formula  symmetry  system  experiment  functional  remark  result
CaCd2As2  P-3m1, no. 164  (11-20) surface, 4.5 Å thin film  -  MS2  -  EA 3.57 eV
ordered MgCl1.5Br0.5  P-6m2, no. 187  (11-20) surface, 8.6 Å thin film  -  DFT-PBEsol  -  mean nearest-neighbour distance 2.430 Å; geometric slab thickness excluding atomic radii 7.819 Å; shortest interatomic contact 2.323 Å
Li4Mg  C2/m  (100) surface, 20.5 Å film  -  DFT (LDA)  -  WF 2.88 eV
ordered PbSe0.8Te0.2  R-3m, no. 166  -  -  DFT-PBEsol  doubtful: the gap is so narrow that the bands may be inverted  electron effective mass 0.11 m_e
hexagonal close-packed aluminium  -  (10-10) surface, 14.8 Å thin film  -  PW91  -  average DOS within approximately ±0.4 eV of the Fermi level 0.445 states/eV per atom
ordered Mg0.5Zn0.5O  Pmn2_1, no. 31  (1 0 0) surface, 8.2 Å thin film  Mg0.5Zn0.5O (alloy, P63mc): band gap = 4.5 eV (film)  PW91  -  calculated band gap 2.33 eV
Mg3AlBS6  Pmn2_1, no. 31  -  -  PET-MAD-S 1.6 (machine-learned potential)  -  isotropic aggregate VS 3.333 km s⁻¹; Debye temperature (elastic) 411.0 K
PtPdSi  I-4m2  (100) surface, 4.1 Å film  -  DFT-PBE  doubtful  average DOS within approximately ±0.2 eV of the Fermi level 0.428 states/eV per atom
In3P2As  P3m1, no. 156  (11-20) surface, 8.5 Å thin film  -  r2SCAN+D3(BJ)  -  EA 3.89 eV
Nb3Ir  Pm-3n  neutral Ir-on-Nb antisite, 32-atom cell  -  DFT-PBEsol  -  average DOS within approximately ±0.4 eV of the Fermi level 0.788 states/eV per atom
CoCuAl2  P4/mmm, no. 123  (1 1 0) surface, 4.0 Å thin film  -  SevenNet-0 (machine-learned potential)  -  specific surface energy 1.51 J/m2
YHg  Pm-3m  (110) surface, 13.0 Å film  -  SevenNet-0 (machine-learned potential)  -  specific surface energy 0.62 J/m2